At the GGA-PBEsol level, SnSr₃Te₄ (Pm-3m) shows a shear sound speed (polycrystalline) of 1.990 km s⁻¹ and a θD^el of 201.2 K.

At the r²SCAN level, α′-Ag3In (Pm-3m) (-0.5% biaxial strain in the (001) plane) (remark: doubtful: the k-mesh, or the interpolation on it, may be too coarse) shows a wavenumber of the lowest-lying optical phonon at the Brillouin zone centre (negative if imaginary) of 86.24 cm-1.

At the GGA-PBE level, zinc-blende BP (F-43m) (at 12 GPa) shows an electron band mass of 0.32 m_e. Measurements on BP (zincblende, F-43m) at ambient pressure find an electron mass of 0.67 m_e (300 K).

At the PET-OMat-S (machine-learned potential) level, wurtzite ZnS (P63mc) (+0.5% uniaxial strain along [0001]) shows a volume of 20 Å³/atom. Experimentally, unstrained ZnS (P63mc) has a volume of 19.81 Å³/atom (diffraction).